Formula & Space group & System & Method & Calculated energy gap [eV] & measured \\
\hline
ordered W$_{0.5}$Mo$_{0.5}$Se$_2$ & P$\bar{6}$m2, No. 187 & +1.5% biaxial strain in the (0001) plane & HSE06@PBE & 1.18 & W0.5Mo0.5Se2 (monolayer, P63/mmc): optical gap = 1.65 eV (monolayer, 12 K, photoluminescence) \\
Cs$_2$PtI$_6$ & Fm$\bar{3}$m, No. 225 & - & revPBE & 0.71 & band gap = 1.3 eV (powder, experimental gap) \\
HfNb$_2$VO$_8$ & Cmmm, No. 65 & +1.6% uniaxial strain along [001] & optB86b-vdW & 0.00 & - \\
TaSbO5 & I4mm & - & LAK & 2.37 & - \\
ordered Ge$_{0.5}$Si$_{0.5}$O$_2$ & P2$_1$, No. 4 & -3.6% biaxial strain in the (100) plane, other dimensions held & HSE & 5.78 & - \\
Hf$_2$Si$_2$SO$_7$ & Cm, No. 8 & +5.4% shear strain between [100] and [010] & HSE06@PBE & 4.94 & - \\
WCoPtNi & Pmmm, No. 47 & - & optB88-vdW & 0.00 & - \\
rock-salt PbSe & Fm-3m & at 1.5 GPa & GW (G0W0@PBE) & 0.50 & PbSe (halite, Fm-3m) at ambient pressure: band gap = 0.26 eV (298 K) \\
HfTiGe2 & Pmn21 & - & GGA-PBEsol & 0.00 & - \\
OI-HfO$_2$ & - & +0.8% biaxial strain in the (100) plane & HSE06@PBE & 5.84 & unstrained HfO2 (phase not stated): band gap = 5.8 eV (approximate) \\
ordered Si$_{0.5}$Sn$_{0.5}$ & P6$_3$mc, No. 186 & - & GW (G0W0@PBE) & 0.62 & - \\
KScZr$_2$O$_6$ & P4/mmm, No. 123 & - & LDA & 1.59 & - \\
ScGe$_2$InTe$_5$ & P3m1, No. 156 & +1% biaxial strain in the (0001) plane & rVV10 & 0.00 & - \\
HfGeSi$_2$O$_8$ & I$\bar{4}$m2, No. 119 & -3% biaxial strain in the (001) plane, other dimensions held & GGA-PBEsol & 2.21 & - \\
PbHfO$_2$S & P4/mmm, No. 123 & at 6 GPa & LDA & 1.28 & - \\
NaCl-type InTe & - & +1% biaxial strain in the (001) plane, other dimensions held & GGA-PBE & 0.00 & unstrained InTe (I4/mcm): band gap = 0.22 eV (polycrystal, optical absorption) \\
GeSe & - & 2D sheet, +3% biaxial strain in its plane & AM05 & 1.35 & - \\
InSb & C2/m, No. 12 & - & PBEsol+D3(BJ) & 0.00 & InSb (F-43m): band gap = 0.17 eV (298 K) \\
wurtzite CdSe & P6$_3$mc, No. 186 & -1.6% biaxial strain in the (0001) plane & HSE06@PBE & 1.42 & unstrained CdSe (P63mc): band gap = 1.74 eV (300 K) \\
Al$_3$Sn & Pm$\bar{3}$n, No. 223 & - & GGA-PBE & 0.00 & - \\
zinc-blende CuCl & F-43m & - & GGA-PBE & 0.50 & band gap = 3.39 eV (γ) \\
ordered Pd$_2$Ge$_{0.75}$Si$_{0.25}$ & Pmm2, No. 25 & at 4 GPa & LAK & 0.00 & - \\
GaBNP & P3m1, No. 156 & at 5 GPa & PBE0@PBE & 2.05 & - \\
Pb$_2$SbNbO$_6$ & Pmm2, No. 25 & - & GGA-PBEsol & 0.60 & - \\